When cubic rubidium chloride (Fm-3m) (fixed KCl cell) is calculated with GGA-PBEsol, the calculated band gap Eg is 5.34 eV. When unstrained RbCl (NaCl type, Fm-3m) is measured, the band gap is 8.2 eV.
When cubic Cu4NH (P-43m) (fixed Cu4NF cell) is calculated with PBE+U, the calculated band gap Eg is 0.00 eV.
When rhombohedral TaLi2SbO6 (R3) is calculated with PW91, the calculated band gap Eg is 2.97 eV.
When ZnSiO3 (C2/m) is calculated with GLLB-SC, the calculated band gap Eg is 5.24 eV.
When cubic lead dichloride (Fm-3m) is calculated with GW (G0W0@PBEsol), the calculated band gap Eg is 4.49 eV. Experiment gives PbCl2 (Pnma) a band gap of 4.86 eV (probably a direct gap, at an unstated temperature, from optical spectra, on microcrystals embedded in NaCl).
When Ba2SeS (P4/mmm) (+1.2% biaxial strain in the (001) plane) is calculated with GW (G0W0@LDA), the calculated band gap Eg is 3.14 eV.
When monoclinic magnesium zinc aluminum nitride Mg3Zn3Al4N8 (C2) (uniaxially strained by -1.5% along [010]) is calculated with r2SCAN meta-GGA, the calculated band gap Eg is 2.46 eV.
We ran HSE06@PBE on trigonal cadmium mercury zinc sulfide CdHgZn2S4 (P3m1) and found that its calculated band gap Eg is 1.59 eV.
When rhombohedral scandium bismuth oxide ScBiO3 (R32) is calculated with r2SCAN meta-GGA, the calculated band gap Eg is 2.49 eV.
We ran HSE06 hybrid DFT on monoclinic dicopper tin trisulfide (remark: doubtful: the step to a band edge, which was taken from another method's bands, may not hold here) and found that its calculated band gap Eg is 0.53 eV.
We ran DFT-LDA on Mn2AuGa (P4/mmm) and found that its calculated band gap Eg is 0.00 eV.
When rhombohedral LaCsNF (R3m) (uniaxially strained by -3% along [11-20]) is calculated with HSE06@PBE, the calculated band gap Eg is 2.46 eV.
When Cu2ZnSnSe4 (I-42m) (+1.5% biaxial strain in the (100) plane, other dimensions held) is calculated with HSEsol, the calculated band gap Eg is 0.32 eV. Experiment gives unstrained Cu2ZnSnSe4 (tetragonal (kesterite or stannite), I-4) a band gap of 0.95 eV (300 K, spectroscopic ellipsometry).
When trigonal Ga3PAs2 (P3m1) is calculated with r2SCANh, the calculated band gap Eg is 1.86 eV.
When orthorhombic CrGa4 intermetallic (Immm) is calculated with GGA-PBEsol (remark: not the ground state), the calculated band gap Eg is 0.00 eV.
We ran HSE06@PBE on AlB7N8 (P-6m2) (at 1 GPa) and found that its calculated band gap Eg is 3.99 eV.
When cubic potassium scandium chloride K3ScCl6 (Fm-3m) is calculated with DFT-LDA, the calculated band gap Eg is 3.89 eV.
We ran PW91 on rutile titanium(IV) oxide (at 3 GPa) and found that its calculated band gap Eg is 1.84 eV. When TiO2 (rutile, P42/mnm) at ambient pressure is measured, the band gap is 3.1 eV.
When Sr4As2O (I4/mmm) (-1.5% uniaxial strain along [110]) is calculated with HSE06@PBE, the calculated band gap Eg is 1.92 eV.
We ran DFT-LDA on a sheet of Sb2Te3 (+1.5% biaxial strain in its plane) and found that its calculated band gap Eg is 0.49 eV.
We ran WC on HfZrO4 (Cmmm) and found that its calculated band gap Eg is 3.64 eV.
When Mo3Fe3GaGe (Pm) is calculated with r2SCAN meta-GGA, the calculated band gap Eg is 0.00 eV.
When W2SSe3 (P-3m1) (at 1 GPa) is calculated with HSE06@PBE, the calculated band gap Eg is 1.00 eV.
When trigonal gallium aluminum nitride GaAl5N6 (P31m) (+1% isotropic strain within the (11-20) plane) is calculated with HSE06@PBE, the calculated band gap Eg is 4.84 eV.
When triclinic Si3GeN4SeO (P1) (+1.5% isotropic strain within the (100) plane) is calculated with revTPSS, the calculated band gap Eg is 3.79 eV.
When trigonal GaInSbAs (P3m1) is calculated with optB88-vdW, the calculated band gap Eg is 0.00 eV.
We ran DFT-LDA on trigonal scandium aluminum nitride Sc2AlN3 (P-3m1) and found that its calculated band gap Eg is 0.19 eV.
We ran HSE06@PBE on cubic cadmium zinc gallium oxide CdZnGa4O8 (F-43m) and found that its calculated band gap Eg is 3.60 eV.
When trigonal magnesium cadmium selenide MgCdSe2 (P3m1) is calculated with revTPSS, the calculated band gap Eg is 1.62 eV.
We ran GW (G0W0@PBE) on WMoTe4 (P-6m2) and found that its calculated band gap Eg is 1.06 eV.
We ran GW (G0W0@LDA) on trigonal AlGa2PAs2 (P3m1) (under uniaxial strain of +2.4% in the [0001] direction, other dimensions fixed) and found that its calculated band gap Eg is 0.95 eV.
When orthorhombic barium zirconium titanium oxide Ba3ZrTi2O9 (Pmm2) (at 16 GPa) is calculated with GLLB-SC, the calculated band gap Eg is 4.19 eV.